{"formula": "Au₃GeSb", "sg": "P1̄, No. 2", "xc": "MACE-MPA-0 (machine-learned potential)", "remark": "doubtful", "bulk modulus [GPa]": 70}
{"formula": "Co2Ga2Ge", "sg": "P-3m1", "case": "(10-10) surface, 3.4 Å film", "xc": "HISS+SOC", "remark": "doubtful: the cells may be in different spin or electronic states, so their differences needn't come from the stated change", "electronic density of states near the Fermi level (within about 0.2 eV) [states/eV per atom]": 0.357}
{"formula": "Cu₃Ga₂Mg", "sg": "P6₃/mmc, No. 194", "case": "(101̄0) surface plane, 10.8 Å thick", "xc": "HSE", "computed VBM–CBM gap [eV]": 0.00}
{"formula": "AuNb₅", "sg": "P2/m, No. 10", "xc": "r²SCAN", "electronic density of states near the Fermi level (within about 0.4 eV) [states/eV per atom]": 0.895}
{"formula": "beta-InSe", "xc": "RS-DDH", "computed largest energy gap near the Fermi level [eV]": 1.319, "computed E_gap (HOMO-LUMO) [eV]": 1.319, "lab value": "band gap 1.34 eV (as the energy of the lowest free exciton, at 17 K, by optical absorption, on a single crystal)"}
{"formula": "Cr₃Cu₂SbSe₈", "sg": "R3̄m, No. 166", "case": "neutral O at an interstitial site, 28-atom simulation cell", "xc": "GGA-PBEsol", "largest displacement of a host atom [Å]": 0.492}
{"formula": "CaPd₂Zn₂", "sg": "I4/mmm, No. 139", "case": "neutral Pd vacancy (4-fold site), relative to the pure elements, supercell of 30 atoms", "xc": "r2SCAN+SOC", "remark": "doubtful: it includes the strain energy of another functional's geometry", "formation energy [eV]": 1.63}
{"formula": "RbScCr2O8", "sg": "C2/m", "case": "neutral Sc-on-Cr antisite, 36-atom cell", "xc": "DD-RSH-CAM", "computed largest energy gap near the Fermi level [eV]": 5.395, "computed E_gap (HOMO-LUMO) [eV]": 5.395, "total spin moment ms of the cell [μB]": 1, "maximum local spin moment [μB]": 0.397}
{"formula": "BaO₃Zr", "sg": "I4/mcm, No. 140", "case": "Au-for-Zr substitution, sublattice concentration 1/8", "xc": "AM05", "remark": "doubtful", "total spin moment ms of the cell [μB]": 0.109, "maximum local spin moment [μB]": 0.049}
{"formula": "AsCuHfSi", "sg": "P4/nmm, No. 129", "case": "(100) surface plane, 3.6 Å thick", "xc": "AM05", "electronic density of states near the Fermi level (within about 0.2 eV) [states/eV per atom]": 0.401}
{"formula": "C₂CaF₆O₆S₂", "sg": "R3̄, No. 148", "case": "freestanding sheet, thickness of 2 layers", "xc": "HSEsol", "ionization potential [eV]": 9.38}
{"formula": "BeCdHg₂Te₄", "sg": "I4̄, No. 82", "xc": "MACE-MPA-0 (machine-learned potential)", "transverse acoustic velocity vT in polycrystalline form [km/s]": 1.528, "Debye temperature from elastic wave velocities [K]": 159.0}
{"formula": "Sb4S3SeTe2", "sg": "R3m", "case": "I substituting for S (site 2 of 3), 4.76% I", "xc": "rVV10", "unit-cell parameter a [Å]": 4.219, "unit-cell parameter c [Å]": 57.10, "mean distance between the dopant and its 3 nearest neighbours [Å]": 3.318, "change in cell volume per atom [%]": 3.744}
{"formula": "Cu₄GaPd₇", "sg": "P3̄m1, No. 164", "xc": "GAM", "remark": "doubtful: the average over energy may be far from the value at the Fermi level itself, and can even change the other way", "electronic density of states near the Fermi level (within about 0.4 eV) [states/eV per atom]": 0.529}
{"formula": "FeK₂NaO₃", "sg": "Cmme, No. 67", "case": "F-for-O substitution (next to 1 Fe), sublattice concentration 1/12", "xc": "GGA-PBEsol", "substitution energy [eV]": -1.04}
{"formula": "CeRuSi₃", "sg": "I4mm, No. 107", "case": "(100) surface plane, 10.4 Å thick", "xc": "r2SCAN+SOC", "vacuum work function [eV]": 4.08}
{"formula": "D022 Al₃Nb", "sg": "I4/mmm, No. 139", "xc": "MS-B86bl", "electronic density of states near the Fermi level (within about 0.4 eV) [states/eV per atom]": 0.162}
{"formula": "Mg3PdAu5Zn3", "sg": "Imm2", "xc": "SevenNet-0 (machine-learned potential)", "remark": "doubtful: it relaxed to a cell whose proportions differ from the given one's by over 8%", "atomic volume [Å^3/atom]": 16.8}
{"formula": "Cu₃Ga₂Y₂", "sg": "C2/m, No. 12", "xc": "r²SCAN", "unit-cell parameter a [Å]": 10.26, "lattice constant b [Å]": 4.141, "unit-cell parameter c [Å]": 6.369, "D_calc [g/cc]": 6.764, "average nearest-neighbor distance [Å]": 2.598, "β (conventional cell) [degrees]": 112.8}
{"formula": "BaPt₄Si₄", "sg": "I4/m, No. 87", "case": "(100) surface plane, 16.9 Å thick", "xc": "r²SCAN", "vacuum work function [eV]": 4.20}
{"formula": "Al₆Y", "sg": "P4/nbm, No. 125", "xc": "r²SCAN", "electronic density of states near the Fermi level (within about 0.4 eV) [states/eV per atom]": 0.266}
{"formula": "K₂PdS₂", "sg": "Pbam, No. 55", "xc": "r²SCAN", "formation energy from the elements [eV per atom]": -1.07}
{"formula": "AgCu", "sg": "Pmma, No. 51", "xc": "SevenNet-0 (machine-learned potential)", "atomic volume [Å^3/atom]": 14.9}
{"formula": "C₄HfNbTa₆", "sg": "Cm, No. 8", "xc": "TPSS", "remark": "doubtful: it includes the strain energy of another functional's geometry", "formation energy from the elements [eV per atom]": -0.67}